Task: estimate the r2SCAN result for PtSnTiS6 (space group R3).
Answer: calculated band gap 0.8 eV

Task: estimate the AM05 result for ReCaF6 (space group R-3m).
Answer: calculated band gap 1.5 eV

Task: estimate the HSE06 result for Sr2TeSeV4O16 (space group C2/m) (at 1.5 GPa).
Answer: calculated band gap 2.3 eV

Q: What does HSE06 give for IrN2 (space group P21/c)?
A: The calculated band gap is 1.1 eV.

Q: What does MGGAC give for massicot (lead(II) oxide)?
A: The calculated band gap is 2.5 eV.
Experimentally, PbO (Pbcm) has a band gap of 2.7 eV (at an unstated temperature).

Q: What does HSE06 give for RuCo2NiRh2Al6 (space group Pmm2)?
A: The calculated band gap is 0.0 eV.

Task: estimate the PBEsol result for ordered In0.75Ga0.25Te0.75Se0.25 (space group Cm) (-1.5% uniaxial strain along [010]).
Answer: calculated band gap 0.0 eV

Task: estimate the HSE06 result for Fe9Al2Si (space group P-3m1).
Answer: calculated band gap 0.0 eV